First-principles data

PBE predicts that ordered Ga0.75Al0.25P0.5As0.5 [Cm] has a formation enthalpy of -0.42 eV per atom. HSE06@PBE predicts that 3R-MoSSe [R3m] (+3% uniaxial strain along [11-20]) has a calculated energy gap of 1.08 eV. Experimentally, MoSSe (P3m1) has an optical gap of 1.78 eV (film, 1 layer, 0 K, photoluminescence of the neutral exciton). EAM (force field) gives NiCu [C2/m] (ε_[010] = -1.2%, uniaxial) an average volume per atom of 11.3 Å³ per atom. r2SCAN predicts that Ca3Au8 [Im-3m] (pressure: 4.5 GPa) has a unit cell dimension a of 9.756 Å, a mass density of 12.13 g/cm3, an average nearest-neighbor distance ⟨dNN⟩ of 2.822 Å, a shortest Ca–neighbor distance in the first coordination shell of 3.054 Å, a longest Ca–X distance (X = first-shell neighbor) of 3.465 Å and a volume change of -5.858 %. SevenNet-l3i5 (machine-learned potential) predicts that BiNiO3 [R3c] (remark: doubtful: it relaxed to a cell whose proportions differ from the given one's by over 8%; without LO-TO splitting) has a highest-frequency Γ mode without LO–TO splitting of 405 1/cm. PBEsol gives ordered CuIn0.5Ga0.5O2 [P-6m2] (remark: doubtful: the gap is so narrow that the bands may be inverted) a hole conductivity effective mass (directional harmonic mean) of 3.000 m_0. PBEsol gives ThNi5 [P6/mmm] (-0.75% biaxial strain in the (0001) plane) a strain perpendicular to the (0001) plane of 0.553 %. PBE predicts that TiAu [Pm-3m] (with the lattice vectors of TiFe) has an electronic density of states near the Fermi level (within about 0.2 eV) of 1.293 states/eV per atom, a mean Fermi velocity ⟨vF⟩ of 3.752 10⁵ m/s and a maximum local spin moment of 0.000 μ_B. When TiAu (Pmma) is measured, the ordered moment is 0.15 μB (for Ti, at 2 K, by neutron diffraction, on a polycrystal). PBEsol predicts that Re6IrPd [P-6m2] has a formation enthalpy of -0.16 eV per atom. GFN1-xTB (tight binding) gives ordered AlAs0.25P0.75 [P-43m] (biaxially strained by +0.75% in the (111) plane) a wavenumber of the lowest-lying optical phonon at the Brillouin zone centre (negative if imaginary) of 98.88 1/cm. PBE gives Mg5CdO6 [P2/m] a calculated energy gap of 2.70 eV. PBE gives ordered Sn0.5Si0.5O2 [P63] (biaxially strained by -1% in the (0001) plane) a strain perpendicular to the (0001) plane of 0.379 %. PBEsol predicts that YGe2TaO6 [Fm-3m] (on the lattice of TiGe2TaO6) has a calculated energy gap of 1.46 eV. PBE predicts that RuCoNi2Si8 [P2/m] (biaxially strained by -4.5% in the (001) plane) has a unit cell dimension a of 7.038 Å, a unit-cell parameter b of 3.655 Å, a cell length c of 6.462 Å, a mass density of 5.286 g/cm3, an average nearest-neighbor distance ⟨dNN⟩ of 2.312 Å and a shortest Si–neighbor distance in the first coordination shell of 2.292 Å. LDA gives R-manganese dioxide a maximum local spin moment of 2.241 μ_B. Experiment gives MnO2 (P42/mnm) an ordered moment of 2.34 μB (for Mn). r2SCAN predicts that SnGeSiS6 [Cc] (biaxially strained by -1% in the (001) plane) has an average volume per atom of 24.3 Å³ per atom. PET-MAD-S 1.6+D3(BJ) (machine-learned potential) gives ordered In0.8Ga0.2P0.2Sb0.8 [Cm] (+2% (010) biaxial strain, out-of-plane dimension fixed) a strain energy of 8.584 meV atom⁻¹ and an average in-plane stress (tensile positive) of 2.128 GPa. r2SCAN gives KSn2Cl5 [I4/mcm] (pressure: 4 GPa) (remark: without LO-TO splitting) a highest-frequency Γ mode without LO–TO splitting of 246 1/cm. PBE predicts that Sn2ZnTe3 [P-3m1] has an average volume per atom of 29.6 Å³ per atom. PBEsol predicts that In2AlAs3 [P3m1] has a bulk modulus B0 of 60 GPa. PET-OMat-S (machine-learned potential) predicts that TaNb3P4 [Cc] (Cc order with 50% unlike pairs) has an average volume per atom of 16.1 Å³ per atom. WC gives NbZrSnO6 [P3m1] (with the lattice vectors of NbZrTiO6) an electronic density of states near the Fermi level (within about 0.2 eV) of 0.502 states/eV per atom. PBEsol gives GaAs (gallium arsenide) [P63mc] (with the lattice vectors of GaP) (remark: doubtful) a static dielectric constant ε0 of 12.7. Measurements on unstrained GaAs (cubic, F-43m) find a static permittivity of 13.1. rVV10 predicts that AlN (aluminum nitride) [P63/mmc] has an average volume per atom of 15.8 Å³ per atom. Measurements on AlN (P63mc) find a volume of 10.43 Å³/atom (diffraction). PBE+U predicts that MnFeNi4O8 [F-43m] has an average volume per atom of 10.5 Å³ per atom. PET-OMat-S (machine-learned potential) gives Sr2CuO4 [I4/mmm] (ε_[001] = -1.5%, uniaxial) a strain energy of 1.689 meV atom⁻¹ and a uniaxial tensile stress (negative in compression) of -2.805 GPa. PBE+D3(BJ) gives 4H-tin disulfide an elastic stiffness c33 of 30.75 GPa and an elastic stiffness c44 of 11.42 GPa. LDA gives a 2D slab of InS (indium monosulfide) (uniaxial strain of -0.75% in the sheet plane, transverse to the shortest primitive vector) (remark: doubtful) a hole conductivity effective mass (directional harmonic mean) of 3.689 m_0. r2SCAN gives CuScO2 (copper scandium oxide) [P-6m2] a calculated energy gap of 0.00 eV. As measured, CuScO2 (phase not stated) has a band gap of 3.5 eV. r2SCAN gives zinc-blende indium antimonide (ε_[111] = +0.5%, uniaxial) a strain energy of 0.179 meV atom⁻¹ and a uniaxial tensile stress (negative in compression) of 0.329 GPa. PBE gives Pt2NiGe2 [Amm2] an average volume per atom of 15.6 Å³ per atom. PBEsol predicts that BaSrNCl [R3m] (with the lattice vectors of BaSrNBr) has an average nearest-neighbor distance ⟨dNN⟩ of 2.812 Å and a ⟨d⟩ from the Cl site to its 6 NNs of 3.304 Å.